- BaAuSn$_3$ intermetallic [I4mm, #107], (001) plane strained biaxially by -1%: DFT (r2SCAN) cell parameter a 5.009 Å, c-axis length 11.29 Å, ρ$_{calc}$ 8.096 g/cm³, avg. NN distance r$_{NN}$ 2.952 Å, minimum distance from Ba to its nearest neighbors 3.717 Å, distance from barium to the furthest atom in its first coordination sphere 4.516 Å; vs experimental value: unstrained BaAuSn3 (I4mm): a = 4.997, c = 11.111 Å (293 K, diffraction)
- Cd2ZnC10N4O8H14Cl4 [P-1]: PET-OMat-S (machine-learned potential) Voigt–Reuss–Hill shear modulus 9.47 GPa, VRH-averaged elastic modulus E 24.30 GPa, ν$_H$ 0.283, aggregate compressional wave velocity V$_P$ 3.756 km s⁻¹, S-wave velocity of the polycrystalline material 2.066 km s⁻¹, Θ$_D$ (elastic) 291.1 K
- lithium metavanadate (LiVO$_3$) [R$\bar{3}$, #148]: r²SCANh strong-absorption edge at α = 10 × 10⁴ cm⁻¹ 4.086 eV, 589 nm reflectivity 17.61 %, refractive index n (λ = 589 nm) 2.446, k at 589 nm 0.000, refractive index n (λ = 193 nm) 1.891, k at 193 nm 0.800
- magnesium beryllium cadmium sulfide (Mg$_2$BeCd$_3$S$_6$) [P3m1, #156]: hybrid DFT (HSE06) conduction-band effective mass 0.26 m_e
- Hg2Be3S4Se [I-4m2]: DFT (PBEsol) (remark: without LO-TO splitting) top zone-centre optical mode 580 cm^-1
- LaFe2AlO6 [P4/mmm]: WC average DOS within approximately ±0.2 eV of the Fermi level 0.407 states/eV per atom, spin polarization near the Fermi level -36.29 %, maximum site-projected spin moment 2.506 Bohr magnetons
- lithium barium cobalt hydride (LiBaCoH$_6$) [F$\bar{4}$3m, #216]: r²SCAN-L conduction-band effective mass 0.96 m_e
- AlBaInPo$_4$ [P4$_2$22, #93]: DFT (r2SCAN) ρ$_{calc}$ 6.641 g/cm³, avg. NN distance r$_{NN}$ 2.952 Å, cell parameter a 8.870 Å, c-axis length 7.087 Å